According to DFT-PBE, NaK$_{2}$Cl$_{3}$ in I4/mmm has a volume per atom of 29.6 A^3/atom.

According to DFT-r2SCAN, NiPtFe$_{6}$ in P$\bar{6}$m2 has a volume per atom of 12.6 A^3/atom.

According to DFT-PBEsol, Zn6TeS2Se3 in C2 has a volume per atom of 22.1 A^3/atom.

At the PET-OMat-S (machine-learned potential) level, B2 RhMn shows a volume per atom of 13.9 A^3/atom. Experimentally, it has a volume of 14.20 Å³/atom (diffraction).